| formula | space group | case | functional | remark | result | lab value |
|---|---|---|---|---|---|---|
| ScGa3O6 | Cm | - | PBE | - | density 5.273 g/cm³; mean distance to the nearest neighbour 1.932 Å; lattice constant a 11.33 Å; lattice constant b 3.103 Å; lattice constant c 6.528 Å; β of the conventional cell 106.1 ° | - |
| RuWO5 | I4mm | under +2.25% shear between [100] and [001] | r2SCAN | - | magnetic moment 0.2 μB per atom | - |
| PbHf2SiO8 | P3m1 | using the PbGe2SiO8 cell parameters | PBEsol | - | mean distance to the nearest neighbour 1.733 Å; mean distance from the Hf site to its 4 nearest neighbours 1.863 Å | - |
| famatinite Cu3SbS4 | I-42m | (001) biaxial strain, ε∥ = +1.5%, ε⊥ = 0 | MACE-MPA-0 (machine-learned potential) | - | energy relative to the unstrained cell 3.572 meV/atom; mean in-plane stress, positive in tension 1.852 GPa | - |
| MnP-type platinum monosilicide | - | -2.4% (001) biaxial strain | PBE | - | volume 15 Å³ per atom | unstrained PtSi (Pnma): volume 14.79 Å³/atom (diffraction) |
| C2Si3 | R-3m | - | PET-OMat-S (machine-learned potential) | - | volume 12 Å³ per atom | - |
| BaZrNi10 | P6/mmm | +2% (0001) biaxial strain | PBE | - | magnetic moment 0.3 μB per atom | - |
| KZnAs | P63/mmc | - | PBEsol | - | calculated smallest direct gap 0.389 eV | - |
| PdNiGe2 | Pmn21 | +2.25% (001) biaxial strain | optB88-vdW | - | density of states within about 0.2 eV of the Fermi level 0.307 states/eV per atom | - |
| ordered AgBr0.75Cl0.25 | Pm-3m | - | r2SCAN | - | lowest optical phonon at the zone centre (negative if imaginary) 24.66 cm⁻¹ | - |
| PrRh3C2 | P6/mmm | - | PBE | - | spin polarisation near the Fermi level 73.17 %; largest spin moment on one atom 1.997 μB | - |
| Ti2MnOs | Fm-3m | at 6 GPa | PBE | - | lowest optical phonon at the zone centre (negative if imaginary) 209.1 cm⁻¹ | - |
| LuScTa2O8 | P2 | - | MACE-MPA-0+D3(BJ) (machine-learned potential) | - | shear modulus (Hill average) 62.31 GPa; Young's modulus (Hill average) 164.7 GPa; Poisson's ratio (Hill average) 0.322; longitudinal speed of sound in a polycrystal 5.401 km/s; transverse speed of sound in a polycrystal 2.769 km/s; elastic Debye temperature 402.4 K | - |
| ordered PdTe0.5Se1.5 | P21 | -2.25% (010) biaxial strain | PBEsol | - | longest distance from Pd to its first shell of neighbours 2.690 Å; strain normal to the (010) plane 3.030 % | - |
| CuAl3 | P4/mmm | - | PBEsol | - | longitudinal speed of sound in a polycrystal 6.449 km/s; transverse speed of sound in a polycrystal 3.605 km/s; elastic Debye temperature 487.9 K | - |
| BiSbTe3 | - | two-dimensional crystal, +1% in-plane biaxial strain | PET-MAD-S 1.6 (machine-learned potential) | without LO-TO splitting | highest zone-center phonon 172 cm⁻¹ | - |
| Zr2CSn MAX phase | - | +1.5% (0001) biaxial strain | PBEsol | - | calculated band gap 0.0 eV | - |
| CaF2-type nickel disilicide | - | - | PBE | - | volume 13 Å³ per atom | volume 13.17 Å³/atom (diffraction) |
| In5N2Sb2As | C2 | - | PET-MAD-S 1.6 (machine-learned potential) | - | shear modulus (Hill average) 29.90 GPa; Young's modulus (Hill average) 78.44 GPa; Poisson's ratio (Hill average) 0.312; longitudinal speed of sound in a polycrystal 4.167 km/s; transverse speed of sound in a polycrystal 2.179 km/s; elastic Debye temperature 250.7 K | - |
| Pt2GeSi | P4/mmm | at 8 GPa | PBEsol | - | density of states within about 0.2 eV of the Fermi level 0.470 states/eV per atom; mean Fermi velocity 6.671 10⁵ m/s | - |
| InGaAlN3 | Imm2 | +2.4% (001) biaxial strain | PBEsol | - | volume 13 Å³ per atom | - |
| MnNbP2 | P-3m1 | - | PBE | - | lattice constant a 3.319 Å; lattice constant c 6.070 Å; density 6.016 g/cm³; mean distance to the nearest neighbour 2.399 Å; shortest distance from Mn to its first shell of neighbours 2.350 Å; longest distance from Mn to its first shell of neighbours 2.350 Å | - |
| ordered In1.5Al1.5NAs2 | P3m1 | - | MACE-MPA-0 (machine-learned potential) | - | shear modulus (Hill average) 19.41 GPa; Young's modulus (Hill average) 53.47 GPa; elastic constant C11 89.32 GPa; elastic constant C12 66.07 GPa; elastic constant C13 53.02 GPa; elastic constant C33 136.6 GPa | - |
| CuAu-ordered InGaP2 | P-4m2 | - | PBEsol | - | shear modulus (Hill average) 40.42 GPa; Young's modulus (Hill average) 102.8 GPa; elastic constant C11 137.0 GPa; elastic constant C12 31.64 GPa; elastic constant C13 56.92 GPa | - |